Calculated properties

* GeSi7 (R3m, No. 160): DFT (r2SCAN) (remark: without LO-TO splitting) highest Γ-point phonon frequency 510 cm-1
* Ni3Si (Pm-3m), +1% biaxial strain in the (001) plane: GFN1-xTB (tight binding) (remark: without LO-TO splitting) highest Γ-point phonon frequency 157 cm-1
* InAlSn4O2 (P-6m2): SevenNet-0 (machine-learned potential) (remark: without LO-TO splitting) highest Γ-point phonon frequency 398 cm-1
* PdNi3Si4 (Pm, No. 6): GFN1-xTB (tight binding) (remark: doubtful: it relaxed to a cell whose proportions differ from the given one's by over 8%; without LO-TO splitting) highest Γ-point phonon frequency 320 cm-1
* rutile GeO2 (P42/mnm, No. 136), at 9 GPa: DFT-PBEsol (remark: without LO-TO splitting) highest Γ-point phonon frequency 864 cm-1 [experiment: GeO2 (rutile-type, P42/mnm) at ambient pressure: highest zone-centre phonon 873 cm⁻¹ (300 K, micro-Raman spectroscopy)]
* Sn2GeSeTe2 (P3m1, No. 156): DFT-PBE (remark: without LO-TO splitting) highest Γ-point phonon frequency 161 cm-1
* In3PAsSb (Imm2, No. 44): DFT-PBE (remark: without LO-TO splitting) highest Γ-point phonon frequency 273 cm-1
* InGaTe2 (P4/mmm): SevenNet-l3i5 (machine-learned potential) (remark: without LO-TO splitting) highest Γ-point phonon frequency 118 cm-1
* RuVSi4 (P4/mmm): DFT-PBEsol (remark: without LO-TO splitting) highest Γ-point phonon frequency 424 cm-1
* EuPtAlGa2 (Imm2, No. 44): MACE-MPA-0 (machine-learned potential) (remark: without LO-TO splitting) highest Γ-point phonon frequency 274 cm-1
* S (P3221, No. 154): PBE+D3(BJ) (remark: without LO-TO splitting) highest Γ-point phonon frequency 464 cm-1 [experiment: S (Fddd): highest zone-centre phonon 476.8 cm⁻¹ (vibrational spectroscopy below 20 K)]
* wurtzite AlSb (P63mc), -2.25% biaxial strain in the (10-10) plane: DFT (r2SCAN) (remark: without LO-TO splitting) highest Γ-point phonon frequency 341 cm-1 [experiment: unstrained AlSb (F-43m): highest zone-centre phonon 319 cm⁻¹ (infrared reststrahlen reflectivity)]
* PbGe3 (P3m1): DFT (LDA) (remark: without LO-TO splitting) highest Γ-point phonon frequency 267 cm-1
* AsPSe3 (C2/m): PET-OMAD-S+D3(BJ) (machine-learned potential) (remark: without LO-TO splitting) highest Γ-point phonon frequency 345 cm-1
* Al2PAs (P3m1, No. 156), +0.5% uniaxial strain parallel to [11-20]: DFT (r2SCAN) (remark: without LO-TO splitting) highest Γ-point phonon frequency 468 cm-1
* AuNi3Sn4 (C2/m, No. 12): MACE-MPA-0 (machine-learned potential) (remark: without LO-TO splitting) highest Γ-point phonon frequency 220 cm-1